{"compound": "BeZnS2", "space_group": "P3m1", "system": "+3% biaxial strain in the (0001) plane", "method": "GW (G₀W₀@PBE)", "computed Eg (direct) [eV]": 4.347}
{"compound": "BiGeSbSe4", "system": "2D sheet", "method": "HSE06@PBE", "computed Eg (direct) [eV]": 1.389}
{"compound": "GaN2Sc", "space_group": "P3m1", "method": "GW (G₀W₀@PBE)", "computed Eg (direct) [eV]": 3.188}
{"compound": "Mg3P4Y2", "space_group": "P-43m", "system": "on the lattice of Mg3Y2As4", "method": "r2SCAN", "computed Eg (direct) [eV]": 2.128}
{"compound": "Ge2O6ScTa", "space_group": "Fm-3m", "method": "PBEsol", "computed Eg (direct) [eV]": 1.668}
{"compound": "GeRu8Si7", "space_group": "R3", "method": "vdW-DF-cx", "computed Eg (direct) [eV]": 0.309}
{"compound": "O3-NaO2Sc", "space_group": "R-3m", "system": "+4.5% biaxial strain in the (0001) plane, other dimensions held", "method": "rSCAN", "computed Eg (direct) [eV]": 4.939}
{"compound": "Al2GaInSe6", "space_group": "Cm", "system": "-1.2% biaxial strain in the (001) plane", "method": "PBE", "computed Eg (direct) [eV]": 1.339}
{"compound": "InO6Sc2Y", "space_group": "R32", "system": "at 4 GPa", "method": "PBEsol", "computed Eg (direct) [eV]": 2.257}
{"compound": "MoS4W", "space_group": "P-6m2", "system": "at 1.5 GPa", "method": "PBEsol0", "computed Eg (direct) [eV]": 2.916, "experiment": "MoS4W (alloy, P63/mmc) at ambient pressure: smallest direct gap 1.85 eV (photoluminescence)"}
{"compound": "Cu2S", "space_group": "R-3m", "method": "GLLB-SC", "computed Eg (direct) [eV]": 2.673, "experiment": "Cu2S (γ (chalcocite), P21/c): smallest direct gap 1.7 eV (film, 300 K, transmission and reflection)"}
{"compound": "Ba4GaScSe10Y2", "space_group": "Cm", "method": "HSE06", "computed Eg (direct) [eV]": 2.009}
{"compound": "BaO6PbTi2", "space_group": "I4mm", "method": "optB88-vdW", "computed Eg (direct) [eV]": 2.078}
{"compound": "CsBa2PCl2", "space_group": "P-6m2", "method": "PBE0", "computed Eg (direct) [eV]": 2.586}
{"compound": "wurtzite zinc monoselenide", "system": "+1.5% biaxial strain in the (0001) plane", "method": "LDA", "computed Eg (direct) [eV]": 1.065, "experiment": "unstrained ZnSe (wurtzite, P63mc): band gap 2.8 eV (300 K, direct)"}
{"compound": "aluminum orthotantalate", "space_group": "Cmmm", "system": "at 9 GPa", "method": "r2SCAN", "computed Eg (direct) [eV]": 2.327}
{"compound": "HfO8Ti2Zr", "space_group": "Pmm2", "method": "PBE+U", "computed Eg (direct) [eV]": 2.896}
{"compound": "Pb2ZrTiO6", "space_group": "P4/mmm", "system": "started as P4/mmm", "method": "WC", "computed Eg (direct) [eV]": 1.675}
{"compound": "BiCu3S3", "space_group": "P212121", "system": "-3.6% biaxial strain in the (100) plane, other dimensions held", "method": "HSE06", "computed Eg (direct) [eV]": 1.264, "experiment": "BiCu3S3 (P212121): smallest direct gap 1.18 eV (film, 80 K, optical absorption onset)"}
{"compound": "BiC2Nb", "space_group": "P63mc", "system": "at 1 GPa", "method": "HSE06@PBE", "computed Eg (direct) [eV]": 1.340}
{"compound": "Ge3Si3N8", "space_group": "Pm", "method": "PBE", "computed Eg (direct) [eV]": 3.502}
{"compound": "Cs2NaGaF6", "space_group": "Fm-3m", "method": "PBE+D3(BJ)", "computed Eg (direct) [eV]": 5.950}
{"compound": "scandium orthoaluminate", "space_group": "Pm-3m", "method": "PW91", "computed Eg (direct) [eV]": 2.305}
{"compound": "sinoite (disilicon dinitride oxide)", "system": "at 10 GPa", "method": "PBE", "computed Eg (direct) [eV]": 5.650}